DFT results

tetragonal Sc2GaN3 (#123) was studied in PBEsol, where its calculated smallest direct gap equals 0.153 eV.
Within GW (G0W0@PBE), trigonal Sc2AlN3 (#164) is found to have a calculated smallest direct gap of 2.942 eV.
SnGe7Se8 (Cm) (+2.4% biaxial strain in the (001) plane, other dimensions held) was studied in PBE0@PBE, where its calculated smallest direct gap equals 2.419 eV.
InGa3Al2N6 (R3) was studied in HSE06@PBE, where its calculated smallest direct gap equals 3.230 eV.
Pb2BiNbO6 (Pmm2) (on the lattice of Ba2BiNbO6) was studied in HSE06@PBE, where its calculated smallest direct gap equals 2.643 eV.
monoclinic YSc2InN4 (#10) (+0.75% equibiaxial strain in (001)) was studied in PBE, where its calculated smallest direct gap equals 0.778 eV.
Measurements on CsPbBr1.5Cl1.5 (alloy, Pnma) at ambient pressure find a band gap of 2.6 eV (diffuse reflectance). tetragonal Cs2Pb2Cl3Br3 (#115) (P = 1 GPa) was studied in HSE06, where its calculated smallest direct gap equals 2.166 eV.
When Ga2AlN3 (alloy, P63mc) is measured, the band gap is 4.09 eV (film, photoluminescence peak). Within GW (G0W0@PBE), trigonal Ga2AlN3 (#156) (+3% equibiaxial strain in (0001)) is found to have a calculated smallest direct gap of 3.108 eV.
Within PBE+D3(BJ), SnGeSiN4 (Pm) (+1.8% shear strain between [010] and [001]) is found to have a calculated smallest direct gap of 1.542 eV.
hexagonal Ba4Nb2O9 (#176) (+0.8% equibiaxial strain in (0001)) was studied in PBE0, where its calculated smallest direct gap equals 5.941 eV.
Within HSE06@PBE, cristobalite-type boron arsenate (-1.5% equibiaxial strain in (110)) is found to have a calculated smallest direct gap of 6.856 eV.
Within r2SCAN, Zn2SSe (P-4m2) is found to have a calculated smallest direct gap of 2.166 eV.
In experiments on ZrTiO4 (alloy, Pbcn), the band gap is 3.65 eV (diffuse reflectance at room temperature). orthorhombic zirconium titanate (ZrTiO4) (#65) was studied in HSE06, where its calculated smallest direct gap equals 3.831 eV.
Within HSE06, monoclinic Pb4S2SeTe (#10) (-0.5% equibiaxial strain in (001)) is found to have a calculated smallest direct gap of 0.574 eV.
Within PBE+D3, monoclinic As4P3Cl3 (#7) (+1.5% equibiaxial strain in (001)) is found to have a calculated smallest direct gap of 0.663 eV.
tetragonal Pb3Ti2SnO9 (#99) was studied in HSE06, where its calculated smallest direct gap equals 3.382 eV.
Within HSE06@PBE, tetragonal Cs2Pb2Cl3I3 (#115) is found to have a calculated smallest direct gap of 1.974 eV.
Within PBEsol, an atomically thin sheet of Ga3N3H2 is found to have a calculated smallest direct gap of 1.417 eV.
trigonal ZrSSe (#156) was studied in HSE06, where its calculated smallest direct gap equals 2.010 eV.
rhombohedral Ga3ScO6 (#146) was studied in GW (G0W0@PBE), where its calculated smallest direct gap equals 4.744 eV.
monoclinic bismuth disulfide (BiS2) (#12) (+2% equibiaxial strain in (001)) was studied in HSE06@PBE, where its calculated smallest direct gap equals 1.850 eV.
Experimentally, ZnS0.4Se0.6 (alloy, F-43m) has a band gap of 2.83 eV (film, optical transmittance). tetragonal Zn5S2Se3 (#119) was studied in HSE06, where its calculated smallest direct gap equals 2.559 eV.
tetragonal Cs2IBr (#123) was studied in PBE, where its calculated smallest direct gap equals 3.743 eV.
monoclinic WHf2SiO8 (#6) was studied in r2SCAN (remark: doubtful: the gap is so narrow that the bands may be crossed or inverted), where its calculated smallest direct gap equals 0.335 eV.